PET-MAD-S 1.6+D3(BJ) (machine-learned potential) run on ideal beta-cristobalite GeO2 (Fd-3m) finished: volume = 21 Å³ per atom; vs observed: GeO2 (P42/mnm): volume = 9.20 Å³/atom (diffraction)